Calculated properties

| Formula | Space group | measured | Theory | Volume [Å³/atom] |
|---|---|---|---|---|
| Ti2Sc | Cmcm | - | r2SCAN | 19.8 |
| Rh2Ba6Te | P-31m | - | r2SCAN | 46.6 |
| V2EuBa2O8 | R-3m | - | r2SCAN | 15.3 |
| PtCu3 | I4/mmm | - | r2SCAN | 12.5 |
| Pd6BaGe4 | P-6m2 | - | r2SCAN | 17.3 |
| Ru2Ca2C3 | P21/c | - | r2SCAN | 14.3 |
| SnCuAsSe3 | P21/m | - | r2SCAN | 23.9 |
| TaThN3 | Pm-3m | - | r2SCAN | 13.2 |
| Sc2ZrP2 | P4/mbm | - | r2SCAN | 18.2 |
| ZnAuSr6 | I4/mmm | - | r2SCAN | 41.0 |
| CoHf2P2 | P63/mmc | - | r2SCAN | 15.4 |
| Ra2GeF8 | C2/m | - | r2SCAN | 16.3 |
| TiCs2Se3 | C2/m | - | r2SCAN+rVV10 | 37.9 |
| LaZnBi2 | P4/nmm | - | r2SCAN+rVV10 | 27.7 |
| CrMoO4 | I41md | - | r2SCAN+U | 10.6 |
| VP2O7 | P-1 | volume = 13.61 Å³/atom (293 K, diffraction) | r2SCAN+U | 13.8 |
| BaYAuSi3 | Fmmm | - | r2SCAN | 23.0 |
| PuLa3Cs4S8 | R-3m | - | r2SCAN+rVV10 | 31.8 |
| ZnAuPt2Sc4 | R-3m | - | r2SCAN | 18.3 |
| NH4Fe(SO4)2·2H2O | P1 | - | r2SCAN+U+rVV10 | 9.4 |
| C14H20AuNS | P-1 | - | r2SCAN+rVV10 | 9.2 |
| IrNi6Cr | I4/mmm | - | r2SCAN | 11.3 |
| Sn2In2Ba | I4/mmm | - | r2SCAN | 31.9 |
| AgWO4 | P2/c | - | r2SCAN | 12.6 |